Computed values

formula & symmetry & case & theory & remark & ionization potential (IP) [eV] & experiment \\
\hline
SnSiO$_4$ (010) surface & Cmmm & film thickness 16.1 Å & LAK & - & 7.4 & - \\
ScAlN$_2$ (110) surface & P4/mmm & film thickness 8.6 Å & DFT-PBEsol & - & 3.7 & - \\
Mg$_2$CdZn$_2$Te$_5$ (010) surface & Imm2 & film thickness 6.7 Å & DFT-r2SCAN & - & 5.6 & - \\
CsCl-type RbBr (110) surface & - & film thickness 11.5 Å & DFT-PBEsol & - & 5.3 & - \\
In$_2$GaAs$_3$ & - & (11$\bar{2}$0) thin film, slab thickness ca. 11 Å, Miller indices {110} in the underlying cubic lattice, N substitution at the outermost As positions & DFT-PBE & - & 4.7 & - \\
ReVS3Te & Pmn21 & 2D sheet, layer count 2 & DFT (LDA) & doubtful & 4.0 & - \\
Al$_2$AsP (11$\bar{2}$0) surface & P3m1 & film thickness 11.9 Å & HSE06@PBE & - & 5.9 & - \\
c-Si (001) surface & - & 10.9-Å-thick slab passivated with hydrogen & DFT-PBE & - & 5.0 & - \\
GeSi$_3$ (11$\bar{2}$0) surface & R3m & 5.8-Å-thick slab passivated with hydrogen & MS2 & - & 5.1 & - \\
ZnGeN$_2$ (010) surface & P2$_1$/c & film thickness 15.9 Å & DFT-r2SCAN & - & 6.0 & - \\
Hg$_3$O$_2$Cl$_2$ (010) surface & P2$_1$/c & film thickness 10.6 Å & DFT-PBE & doubtful: the cells may differ in a second way, such as a distortion that only some of them made, so their differences needn't come from the stated change & 6.9 & - \\
WMo$_2$S$_4$Se$_2$ & - & freestanding sheet & PBE+rVV10L & - & 5.6 & - \\
As$_2$O$_3$ & Fdd2 & freestanding sheet, 1 layer thick & r2SCAN+D3(BJ) & - & 6.3 & - \\
Sn$_2$SSe$_3$ & P2$_1$/m & freestanding sheet, thickness of 3 layers & DFT-r2SCAN & doubtful & 6.4 & - \\
CaCd$_2$P$_2$ (11$\bar{2}$0) surface & P$\bar{3}$m1 & film thickness 4.3 Å & DFT-PBE & - & 4.7 & - \\
SrSnMoO$_6$ (11$\bar{2}$0) surface & P312 & film thickness 10.7 Å & HSE06@PBE & - & 8.2 & - \\
1T-SnSe$_2$ & - & freestanding sheet, thickness of 2 layers & DFT-r2SCAN & - & 6.3 & - \\
SiGe (11$\bar{2}$0) surface & P$\bar{6}$m2 & 5.9-Å-thick slab passivated with hydrogen & DFT-r2SCAN & - & 5.2 & - \\
MoSSe & P$\bar{3}$m1 & freestanding sheet, thickness of 3 layers & HSE06@PBE & doubtful & 4.8 & - \\
BAs & P6$_3$/mmc & freestanding sheet, thickness of 2 layers & DFT (LDA) & - & 5.2 & - \\
rhombohedral MoS$_2$ & - & freestanding sheet, thickness of 3 layers & PBE+D3(BJ) & doubtful & 5.3 & MoS2 (2H monolayer, P63/mmc): ionisation energy 6.02 eV (monolayer, UPS) \\
Ge$_4$SeS$_3$ & - & freestanding sheet & DFT-PBEsol & - & 4.5 & - \\
MgCdZn2S4 & P3m1 & (11-20) surface, 5.9 Å film & revPBE & - & 6.0 & - \\
hexagonal Gd$_2$O$_3$ (0001) surface & P$\bar{3}$m1 & film thickness 5.8 Å & DFT-PBEsol & - & 5.9 & - \\
MgCd$_2$S$_3$ (100) surface & Pmn2$_1$ & film thickness 8.2 Å & DFT-r2SCAN & - & 6.4 & - \\
Sn4PbS3Te2 & R3m & (11-20) surface, 8.6 Å film & DFT-HSE06 & - & 4.8 & - \\
HfZr$_2$TiS$_8$ & Amm2 & freestanding sheet, 1 layer thick & DFT-HSE06 & doubtful & 7.0 & - \\
4H-GaSe & - & freestanding sheet, thickness of 2 layers & r2SCAN+D3(BJ)-ATM & - & 5.7 & GaSe (P-6m2): ionisation energy 5.4 eV (ultraviolet photoemission in ultrahigh vacuum) \\
AlGaCl$_6$ & - & Pb$_\text{Ga}$ center in a sheet, sublattice concentration 1/4 & PBE0@PBE & - & 7.7 & - \\
In$_3$Ga$_2$P$_4$As (11$\bar{2}$0) surface & R3m & film thickness 6.2 Å & DFT (LDA) & - & 5.3 & - \\
GeSb2Se2Te2 & R3m & sheet, 1 layer & LAK & doubtful & 5.8 & - \\
Li$_2$TeO$_3$ & C2/c & freestanding sheet, 1 layer thick & HSE06@PBE & - & 6.5 & - \\